Computed values

Mo2Se8TaW (space group P3m1, trigonal) was studied in rev-vdW-DF2, where its E_form equals -0.67 eV/atom.

rock-salt CaS (+2.4% biaxial strain parallel to (111), zero out-of-plane strain) was studied in PET-OMat-S (machine-learned potential), where its elastic strain energy equals 10.42 meV/atom and its mean in-plane normal stress in the tension-positive convention equals 2.877 GPa.

Within DFT (PBEsol), HfO6Pb2Sn (space group Amm2, orthorhombic) is found to have a ΔE vs. Pmm2 order of -7.898 meV/atom.

Within MACE-MPA-0 (machine-learned potential), AuInO (space group P4/mmm, tetragonal) is found to have a V/N of 17.9 Å3/atom.

Si (space group Pm-3m, cubic) (under 10 GPa pressure) was studied in GFN1-xTB (tight binding), where its V/N equals 16.2 Å3/atom. In the lab, Si (Fd-3m) at ambient pressure shows a volume of 20.02 Å³/atom (diffraction).

CGeSn2 (space group P3m1, trigonal) was studied in DFT (PBEsol) (remark: doubtful), where its density of electronic states g(E) within roughly 0.2 eV on either side of the Fermi level equals 0.216 states/eV per atom.

TaW6 (space group Fmmm, orthorhombic) ((010) in-plane biaxial strain of -2%) was studied in SevenNet-l3i5 (machine-learned potential), where its elastic strain energy equals 14.75 meV/atom and its mean in-plane normal stress in the tension-positive convention equals -7.338 GPa.

BaCaHf2O6 (space group Pm, monoclinic) was studied in DFT (PBEsol) (remark: without LO-TO splitting), where its top zone-centre optical mode equals 807 cm⁻¹.

Within PET-OMat-S (machine-learned potential), AsGa (at the lattice parameters of GaP) (remark: without LO-TO splitting) is found to have a top zone-centre optical mode of 296 cm⁻¹. In experiments on unstrained AsGa (F-43m), the highest zone-centre phonon is 269 cm⁻¹ (far-infrared ellipsometry).

Within DFT (PBE), Al4GaN6Sc (space group Cm, monoclinic) is found to have a CBM effective mass of 0.31 m₀.

Within DFT (r2SCAN), ordered TiSi0.5Ge0.5 (space group Pmmm, orthorhombic) is found to have a density of electronic states g(E) within roughly 0.2 eV on either side of the Fermi level of 0.520 states/eV per atom and an average electron speed at the Fermi level of 4.150 10⁵ m/s.

Within DFT-LDA, BiCu2 (space group P63/mmc, hexagonal) (under 6 GPa pressure) is found to have a density of electronic states g(E) within roughly 0.2 eV on either side of the Fermi level of 0.372 states/eV per atom.

Within DFT (PBE), V2Se5 (space group I4/mmm) is found to have a density of electronic states g(E) within roughly 0.2 eV on either side of the Fermi level of 0.775 states/eV per atom.

AgNb (space group P4/nmm, tetragonal) was studied in DFT (PBEsol), where its V/N equals 17.2 Å3/atom.

Within DFT (PBEsol), Ba2ClP (space group R-3m, rhombohedral) (+3% biaxial strain parallel to (10-10), zero out-of-plane strain) (remark: doubtful) is found to have an average high-frequency dielectric constant of 5.534 and a n_avg (long-wavelength limit, mean over directions) of 2.353.

Within DFT (PBE), B1 CGe is found to have a density of electronic states g(E) within roughly 0.2 eV on either side of the Fermi level of 0.398 states/eV per atom and an average electron speed at the Fermi level of 6.869 10⁵ m/s.

MoS2Se2Sn (space group P3m1, trigonal) ((0001) in-plane biaxial strain of +0.8%) was studied in PBE+D3(BJ), where its lattice strain Δd/d_0 of the (0001) planes equals -0.726 %.

Within HSE06@PBE, a sheet of InTe (on the lattice of InSe) is found to have a valence band maximum below the vacuum level of 5.34 eV.

Within DFT (r2SCAN), delafossite AgLuO2 (space group R-3m, rhombohedral) (remark: doubtful) is found to have a harmonic average of the effective mass of holes over crystal directions of 0.778 m₀.

Within DFT (r2SCAN), perovskite-type BGdRh3 (+1.5% shear, axes [110] and [001]) is found to have a density of electronic states g(E) within roughly 0.2 eV on either side of the Fermi level of 0.467 states/eV per atom, a spin polarization near E_F of 17.63 %, a maximum spin magnetic moment on a single atom of 6.837 μ_B, an elastic strain energy of 0.765 meV/atom and a shear stress σ_s of 1.099 GPa.

Within DFT (PBE), NiPTa (space group Pnma, orthorhombic) is found to have a maximum spin magnetic moment on a single atom of 0.000 μ_B.

Within BLYP, BiKO2 (space group R-3m, rhombohedral) (under 7.5 GPa pressure) is found to have a calculated lowest direct bandgap of 1.771 eV.

Within DFT-LDA, BiCdFSr (space group P4/nmm, tetragonal) (at the lattice parameters of SrCdSbF) is found to have a harmonic average of the effective mass of holes over crystal directions of 0.344 m₀.

Within rVV10, beta-Cl2Mg (space group P-3m1, trigonal) is found to have a modulus of rigidity (Hill average) of 13.22 GPa, a Hill Young's modulus E_H of 33.65 GPa and a Hill-averaged Poisson ratio of 0.273.